Calculated properties

vacant O site near the boundary between Al₂O₃ and GaN(0001), 0.8 Å into the amorphous Al2O3 from interface 1, the Ga face, (0001), of GaN against Al2O3, total charge 0, reaction: the O vacancy + H2 → 2 H on its cations by RPBE (remark: one path at one site in one model; not checked against measurements) → activation energy of the forward reaction 1.30 eV, reverse activation energy 1.98 eV, reaction energy -0.68 eV
gaseous MgMe2 by PBE0-D3(BJ) → μ 0.01 D, HOMO energy level -6.47 eV, theoretical HOMO–LUMO gap 5.78 eV, zero-point vibrational correction 179.4 kJ/mol, entropy at 298 K and standard pressure 306 J/(mol K), strongest infrared absorption peak, harmonic wavenumber 588 1/cm
vapor-phase elimination of atomic H from ZrH₂F to give ZrHF by ωB97M-V//ωB97X-D3(BJ) (remark: not checked against measurements) → D_0 3.19 eV
the gas-phase dissociative ionization e⁻ + TiCl(OH)2 → TiCl(OH) + OH⁺ + 2 e⁻ by CCSD(T)//ωB97X-D3(BJ) (remark: not checked against measurements) → reaction threshold energy from thermochemistry at 0 K 18.12 eV
zinc blende gallium monophosphide, RTA solution of the Boltzmann transport equation at 300 K by HSE06 (partly with r2SCAN force constants) + Boltzmann transport (3- and 4-phonon and isotope scattering) → frequency below which phonons contribute 10% of κ_L 0.71 THz, frequency below which phonons contribute 50% of κ_L 2.1 THz, frequency below which phonons contribute 90% of κ_L 3.5 THz
interstitial Ni in organosilicate glass (SiCOH) with a CH3/Si ratio of 2/3, charge state 0, ground-state site in each structural model, averaged over models by r²SCAN (remark: not checked against measurements; the glass is a bond-switching model) → solution energy relative to bulk Ni 2.84 eV, insertion energy relative to an isolated Ni atom -1.75 eV
the gas-phase dissociation SiH2(NHMe2)⁺ → SiH(NHMe2)⁺ + H by ωB97M-V//ωB97X-D3(BJ) (remark: not checked against measurements) → dissociation energy (T = 0 K) 2.48 eV
Heusler Ni₂NbAl by r²SCAN (remark: the lattice has imaginary phonons at 295 K in one or more functionals) → unit-cell edge length a 5.948 angstrom [observed: a = 5.97 Å]